| Formula | Space group | Case | expt. | Theory | Remark | Result |
|---|---|---|---|---|---|---|
| Pd4S5F3 | Imm2 | under an applied pressure of 12 GPa | - | DFT (PBEsol) | - | theoretical band gap 0.0 eV |
| GaSbP2 | P-4m2 | under an applied pressure of 1.5 GPa | - | DFT (r2SCAN) | without LO-TO splitting | highest optical phonon frequency at Γ 317 cm^-1 |
| α-PbSnF4 | - | - | - | r2SCAN+rVV10 | - | atomic volume 16 A^3/atom |
| Zn2Al2O5 | P6_3/mmc | under an applied pressure of 8 GPa | - | DFT (PBEsol) | - | theoretical Eg^dir 2.210 eV |
| Ba2SrTi3O9 | P-3m1 | -2% uniaxial strain along [11-20] | - | DFT (PBE) | - | theoretical band gap 1.7 eV |
| CdHgZn2S4 | P3m1 | 30% unlike-species pairs, P3m1 ordering | - | DFT (PBEsol) | - | theoretical band gap 0.6 eV |
| Pb2SnTiO6 | P4/mmm | - | - | DFT (r2SCAN) | - | theoretical band gap 2.2 eV |
| TiNb2MoN4 | P3m1 | biaxially strained by -0.5% in the (11-20) plane | - | revPBE | - | DOS near EF (about ±0.2 eV) 0.401 states/eV per atom |
| Ti2SnMoS8 | C2/m | - | - | PET-MAD-S 1.6 (machine-learned potential) | - | atomic volume 21 A^3/atom |
| Ta2Nb4AsP5 | Cm | uniaxially strained by -1% along [010] | - | PET-MAD-S 1.6 (machine-learned potential) | - | strain energy Es 1.137 meV atom⁻¹; uniaxial stress σ (positive in tension) -2.241 GPa |
| GeSb2Te4 | - | sheet | - | DFT (r2SCAN) | - | theoretical band gap 0.8 eV |
| In3GaN3As | Amm2 | - | - | DFT (PBE) | - | theoretical band gap 0.0 eV |
| Si2GeO6 | C222 | uniaxially strained by +2.4% along [100] | - | DFT (PBEsol) | - | longest Si bond length in the first coordination shell 1.622 Å; mean lateral strain ε_lat -0.850 % |
| PdInSi | I4mm | - | - | PET-OMat-S (machine-learned potential) | - | atomic volume 18 A^3/atom |
| In3Al5Sb8 | P3m1 | - | - | DFT (PBEsol) | - | formation energy -0.1 eV atom⁻¹ |
| TiS2 | P-3m1 | constrained to the ZrS2 lattice | unstrained TiS2 (1T, P-3m1): band gap = 0.17 eV | LDA (VWN) | doubtful: the gap is so narrow that the bands may be crossed or inverted | theoretical band gap 0.1 eV |
| Ge2SbScSe5 | - | nanosheet, -1% in-plane biaxial strain | - | DFT (PBEsol) | - | avg. NN distance rNN 2.717 Å; thickness t measured between outermost atomic centres 13.09 Å; shortest Se–X distance (X in the first shell) 2.593 Å; longest Se bond length in the first coordination shell 2.967 Å |
| Sn2Ge3SiN8 | Cm | uniaxially strained by -2.4% along [001] | - | DFT (PBEsol) | - | CBM effective mass 0.19 m0 |
| wurtzite GaAs | P6_3mc | uniaxially strained by -0.75% along [0001] | unstrained GaAs (F-43m): band gap = 1.37 eV (surface-barrier photoresponse) | HSE06@PBE | - | theoretical Eg^dir 1.198 eV |
| double perovskite Ba2MgWO6 | Fm-3m | -1.5% uniaxial strain along [001] | - | DFT (PBEsol) | - | theoretical Eg^dir 2.884 eV |
| KBaZrNbO6 | F-43m | biaxially strained by +0.8% in the (001) plane | - | DFT (LDA) | - | theoretical band gap 2.2 eV |
| HfZrSe4 | I-4m2 | - | - | DFT (PBEsol) | - | unit-cell parameter a 5.271 Å; cell parameter along the c axis 10.92 Å; ρ_calc 6.408 g/cm^3; avg. NN distance rNN 2.631 Å; shortest Hf–X distance (X in the first shell) 2.625 Å; longest Hf bond length in the first coordination shell 2.637 Å |
| Sr6SnPbO2 | P4/mmm | 33% unlike-species pairs, P4/mmm ordering | - | DFT (PBE) | - | total-energy difference E − E(ordered Fm-3m) -0.275 meV atom⁻¹ |
| Li2CuAs | Fm-3m | - | - | DFT (PBEsol) | - | formation energy -0.3 eV atom⁻¹ |
| ScGaN2 | R-3m | constrained to the ScInN2 lattice | - | DFT (PBEsol) | without LO-TO splitting | highest optical phonon frequency at Γ 526 cm^-1 |
| MgZn7O8 | Pm | - | - | PET-OMat-S (machine-learned potential) | - | atomic volume 12 A^3/atom |
| Hf3ZrO8 | I-42m | biaxially strained by +1.2% in the (100) plane | - | DFT (PBE) | - | atomic volume 12 A^3/atom |
| PbSe | - | nanosheet | - | DFT (PBEsol) | - | theoretical Eg^dir 2.051 eV |
| Ag3VO4 | P-1 | +3% (001) biaxial strain, out-of-plane dimension fixed | - | DFT (PBEsol) | doubtful: it relaxed to a cell whose proportions differ from the given one's by over 8% | hole conductivity effective mass (directional harmonic mean) 1.184 m0; strain energy Es 7.342 meV atom⁻¹; half-trace of the in-plane stress tensor (compression negative) 2.785 GPa |
| CdZnSeTe | R3m | - | - | Stillinger-Weber (force field) | - | atomic volume 28 A^3/atom |
| TaWSe4 | - | nanosheet | - | DFT (r2SCAN) | - | DOS near EF (about ±0.2 eV) 0.485 states/eV per atom |
| MgGeN2 | P3m1 | biaxially strained by -0.8% in the (0001) plane | - | DFT (PBEsol) | doubtful: the gap is so narrow that the bands may be inverted | CBM effective mass 0.12 m0 |